Calculated properties

[rMS-RPBEl] Sc2S (space group I4/mmm, #139): calculated electronic band gap = 0.00 eV
[M06-2X] Al5P2As2Sb (space group Imm2, #44), at 6 GPa: calculated minimum direct energy gap = 3.687 eV
[DFT-LDA] Ga3AlP2As2 (space group Fmm2, #42): average volume per atom = 21.0 Å3/atom
[DFT-LDA] Al2SeSCl2 (space group Pm): calculated electronic band gap = 3.41 eV
[HSE06 hybrid DFT] Ge2N2O (space group Imm2, #44), +0.8% biaxial strain in the (001) plane: calculated electronic band gap = 4.13 eV
[GGA-PBEsol] anti-K2NiF4-type Ca4Sb2O: calculated minimum direct energy gap = 1.095 eV
[r2SCAN+rVV10] Cs2SrCaBr6 (space group Fm-3m, #225): electron effective mass = 0.35 mₑ
[CHGNet 0.3.0+D3(BJ) (machine-learned potential)] Mg3Mn3Se4Te2 (space group P3m1, #156), +3% biaxial strain in the (0001) plane (remark: not the ground state): lowest zone-center optical phonon frequency (negative if imaginary) = 19.48 cm^-1
[GGA-PBEsol] Pb2ScTaO6 (space group P4/mmm, #123) (remark: without LO-TO splitting): ω_max(Γ) = 762 cm^-1; vs lab value: Pb2ScTaO6 (Fm-3m): highest zone-centre phonon = 823 cm⁻¹ (single crystal, Raman scattering)
[HSE06 hybrid DFT] RuPdSi (space group F-43m, #216): density of states within about 0.2 eV of the Fermi energy = 0.542 states/eV per atom, average band velocity magnitude at EF = 6.697 10⁵ m/s
[r2SCAN meta-GGA] SrCaSc2P2O2 (space group Pm, #6): formation enthalpy = -2.33 eV atom⁻¹
[GGA-PBEsol] Y4AsS3 (space group I4/mmm, #139): density of states within about 0.2 eV of the Fermi energy = 0.396 states/eV per atom, arithmetic mean of the Voigt and Reuss shear moduli = 53.25 GPa, Young's modulus (Voigt–Reuss–Hill average) = 135.1 GPa, C11 = 239.9 GPa, C12 = 26.11 GPa, C13 = 25.36 GPa
[rev-vdW-DF2] GaAl2As2Sb (space group Cm, #8): average volume per atom = 25.3 Å3/atom
[BEEF-vdW] HfPtPdAu (space group I-4m2, #119): average volume per atom = 17.2 Å3/atom
[GGA-PBEsol] Li2BeSiTe4 (space group I-4, #82): direction-averaged hole mass mh (harmonic mean) = 0.351 mₑ, arithmetic mean of the Voigt and Reuss shear moduli = 13.98 GPa, Young's modulus (Voigt–Reuss–Hill average) = 36.73 GPa, C11 = 48.81 GPa, C12 = 20.47 GPa
[r2SCAN+D3(BJ)-ATM] CaMg2H6 (space group P4/mmm), +2.4% biaxial strain in the (110) plane, other dimensions held: lowest zone-center optical phonon frequency (negative if imaginary) = 125.0 cm^-1, mean electronic dielectric constant ε∞ = 3.519, direction-averaged n(0) = 1.876
[GLLB-SC] CdZn2STe2 (space group I-4m2, #119), +1.5% uniaxial strain along [001]: calculated electronic band gap = 1.43 eV
[GGA-PBEsol] BaSrLi (space group I4mm, #107) (remark: without LO-TO splitting): ω_max(Γ) = 232 cm^-1
[HLE16] Ti2Rh2AsP (space group P-4m2, #115), on the lattice of Zr2Rh2AsP (remark: doubtful): mean electronic dielectric constant ε∞ = 22.57, direction-averaged n(0) = 4.751
[MACE-MPA-0 (machine-learned potential)] NbVW2 (space group Fm-3m, #225): longitudinal acoustic velocity (polycrystalline average) = 5.397 km s⁻¹, transverse elastic wave velocity in the polycrystal = 2.480 km s⁻¹, Debye temperature ΘD from the average sound velocity = 330.7 K
[SCAN+rVV10] KNaCdSe2 (space group I-4m2): direction-averaged hole mass mh (harmonic mean) = 0.480 mₑ
[GGA-PBEsol] ordered Ba0.2Ca0.8Te (space group C2/m, #12) (remark: doubtful): electron effective mass = 0.35 mₑ
[WC] MnCdSe2 (space group R-3m, #166): net spin moment = 0.63 μB/atom
[HSE06 hybrid DFT] TaVGa2 (space group Amm2, #38), +1.6% biaxial strain in the (001) plane: lowest zone-center optical phonon frequency (negative if imaginary) = 50.51 cm^-1
[HSE12s] Pt2CuB (space group P-3m1, #164) (remark: doubtful: it relaxed to a cell whose proportions differ from the given one's by over 8%): density of states within about 0.2 eV of the Fermi energy = 0.160 states/eV per atom, average band velocity magnitude at EF = 8.182 10⁵ m/s
[PET-OMat-S (machine-learned potential)] BiMoN3 (space group Cmcm), -2% biaxial strain in the (001) plane: average volume per atom = 14.3 Å3/atom
[PET-OMAD-S+D3(BJ) (machine-learned potential)] CsRbS2 (space group Pmc21): average volume per atom = 28.7 Å3/atom
[HSE06 hybrid DFT] BaCu2GeSe4 (space group I222, #23): formation enthalpy = -0.86 eV atom⁻¹
[PBEsol+DMFT] La2PdSn (space group P4/mmm, #123): largest long-lived d-shell local moment in the paramagnetic state = 0.023 μ_B, largest instantaneous d-electron local moment = 0.721 μ_B, mass enhancement m*/m = 1.006
[optB88-vdW] Ba2SCl2 (space group P-3m1, #164): formation enthalpy = -2.65 eV atom⁻¹
[GGA-PBEsol] rutile SnO2, +1% biaxial strain in the (100) plane: lowest zone-center optical phonon frequency (negative if imaginary) = 107.7 cm^-1
[DFT-LDA] Ag2NiCu (space group P4/mmm, #123) (remark: doubtful: it includes the strain energy of another functional's geometry): formation enthalpy = 0.20 eV atom⁻¹